DFT results

Calculations on IrPtP4 (#14) with DFT (r2SCAN) yield a magnetization M of 0.00 μ_B/atom.
With r2SCAN+rVV10, we obtain for Na5RhTi2Se8 (#12) a magnetization M of 0.00 μ_B/atom.
With r2SCAN+D4, we obtain for HfI2 (#194) a magnetization M of 0.00 μ_B/atom.
Calculations on YScO3 (#185) with DFT (r2SCAN) yield a magnetization M of 0.00 μ_B/atom.
With hybrid DFT (HSE06), we obtain for MgZn2N2 (#164) a magnetization M of 0.00 μ_B/atom.
Calculations on Bi2TeS2 (#166) with DFT (r2SCAN) yield a magnetization M of 0.00 μ_B/atom.
Calculations on B2 ScPt with DFT-PBEsol yield a magnetization M of 0.00 μ_B/atom.
Calculations on LuAu3Ga2O6 (#193) with DFT (r2SCAN) yield a magnetization M of 0.00 μ_B/atom.
Calculations on CsKSb (#166) with DFT (r2SCAN) yield a magnetization M of 0.00 μ_B/atom.
Calculations on CsRb2Ta3O6(BO3)2 (#38) with DFT (r2SCAN) yield a magnetization M of 0.00 μ_B/atom.
With DFT (r2SCAN), we obtain for ScZr4Os5 (C2/m) a magnetization M of 0.00 μ_B/atom.
Calculations on BiMgO(BO3) (Pnma) with hybrid DFT (HSE06) yield a magnetization M of 0.00 μ_B/atom.
Calculations on MoB2 (P63/mmc) with DFT (r2SCAN) yield a magnetization M of 0.00 μ_B/atom.
With hybrid DFT (HSE06), we obtain for Ga4As3P (#215) a magnetization M of 0.00 μ_B/atom.
Calculations on Ca3MgGeN4 (#52) with DFT (r2SCAN) yield a magnetization M of 0.00 μ_B/atom.
With DFT (r2SCAN), we obtain for Tb12P3Se10 (R-3m) (remark: 4f moments left out) a magnetization M of 0.00 μ_B/atom.
With DFT (r2SCAN), we obtain for Na2W2O7 (#62) a magnetization M of 0.00 μ_B/atom.
With r2SCAN+D4, we obtain for NbW2B3 (#63) a magnetization M of 0.00 μ_B/atom.
With DFT (r2SCAN), we obtain for Hf2ZrGeO8 (#121) a magnetization M of 0.00 μ_B/atom.
With DFT (r2SCAN), we obtain for TcO3 (#221) a magnetization M of 0.00 μ_B/atom.
With r2SCAN+rVV10, we obtain for CuBe2BS4 (Pnma) a magnetization M of 0.00 μ_B/atom.
With DFT (r2SCAN), we obtain for Ir7Si (#123) a magnetization M of 0.00 μ_B/atom.
Calculations on Cr3Tc2C4 (#194) with DFT (r2SCAN) yield a magnetization M of 0.00 μ_B/atom.
With DFT (r2SCAN), we obtain for cubic perovskite BaRuO3 a magnetization M of 0.44 μ_B/atom. In experiments on it, the saturation moment per atom is 0.16 μB (3C cubic perovskite).